Calculated properties

Compound & Symmetry & Case & observed & Theory & Result \\
\hline
ZrHf$_{4}$Co & P4/mmm, no. 123 & -1.2% [001] uniaxial strain & - & LDA & density of states within about 0.2 eV of the Fermi level 1.081 states/eV per atom \\
LaMnGe & P4/nmm & - & ordered moment 2.41 μB (for Mn, 280 K, neutron powder diffraction) & LDA & density of states within about 0.2 eV of the Fermi level 1.086 states/eV per atom; spin polarisation near the Fermi level -51.81 %; largest spin moment on one atom 1.514 μB; magnetocrystalline anisotropy (positive for an easy axis) 0.197 meV/atom; magnetocrystalline anisotropy per volume (positive for an easy axis) 1.601 MJ/m³; orbital moment of the most magnetic element 0.021 μB \\